- RuTaO4 (Cmmm): DFT (r2SCAN) volume 11.3 Å³/atom
- Al2GeN4Zn (#121): DFT (r2SCAN) volume 10.8 Å³/atom
- rocksalt yttrium monotelluride (#225): r2SCAN+rVV10 volume 29.0 Å³/atom [observed: volume 28.30 Å³/atom (diffraction)]
- Co2In5Zr4 (#10): r2SCAN+rVV10 volume 20.0 Å³/atom